Within PBEsol, orthorhombic ZrSi$_{2}$ (Cmcm) (under biaxial strain of -3% in the (001) plane) is found to have a DOS within ~0.2 eV of E$_{F}$ of 0.204 states/eV per atom, a total energy per atom referenced to zero strain of 24.38 meV per atom and an average of the two in-plane principal stresses (tension taken as positive) of -8.348 GPa.
Experimentally, MnAu2 (I4/mmm) has an ordered moment of 3.5 μB (for Mn). Within WC, tetragonal MnAu$_{2}$ (I4/mmm) is found to have a DOS within ~0.2 eV of E$_{F}$ of 0.328 states/eV per atom, a spin polarization near E$_{F}$ of -4.57 % and a maximum site-projected spin moment of 3.876 μB.
Within r²SCAN, trigonal NiAg$_{3}$In$_{2}$ (P-3m1) is found to have a DOS within ~0.2 eV of E$_{F}$ of 0.318 states/eV per atom.
Within OFR2, tetragonal CaNiSn (P4/nmm) (at the lattice parameters of CaNiGe) is found to have a DOS within ~0.2 eV of E$_{F}$ of 0.686 states/eV per atom.